Calculated properties

* thorium ruthenium silicide (ThRuSi2) (P21/m): the RPA on the volume (on r2SCAN's orbitals) volume by the RPA 18.46 Å³ per atom
* orthorhombic CaFeO3 (10-1): r2SCAN work function 5.6 eV
* Cr3GaN (P-4m2): r2SCAN shear modulus 68 GPa, Young's modulus 173 GPa
* ZrGe2O6 (P-31m): r2SCAN density 5.87 g/cm³, energy above competing phases 35 meV/atom, cohesive energy 5.83 eV/atom
* iron cobalt germanide (Fe2Co2Ge) (R-3m): r2SCAN volume 12 Å³/atom
* Sc4NiAg3 (P4/mmm): r2SCAN volume 19 Å³/atom
* hexagonal La2O3: SCAN computed band gap 4.2 eV [measured: band gap = 6.0 eV (indirect, approximate)]
* strontium hafnium oxide (SrHfO3) (Pnma): HSE06 computed band gap 5.9 eV [measured: SrHfO3 (Pnma): band gap = 6.1 eV (film, spectroscopic ellipsometry)]